Calculated properties

## NbS2, ultrathin sheet, bilayer, parallel stacking, S over S
rVV10 results
unit-cell parameter a: 3.411 Å
mean nearest-neighbour distance: 2.504 Å
thickness t measured between outermost atomic centres: 9.523 Å
distance between the centres of the two layers: 6.426 Å

## MgZnTe2 in P-4m2
GGA-PBEsol results
enthalpy of formation: -0.59 eV atom⁻¹

## CaF2-type CoSi2
GFN1-xTB (tight binding) results
V/N: 13.7 A^3/atom
expt.: volume = 12.87 Å³/atom (diffraction)

## InGaNAs in Pm, 1 + 1 superlattice
MACE-MPA-0 (machine-learned potential) results
enthalpy of formation: -0.02 eV atom⁻¹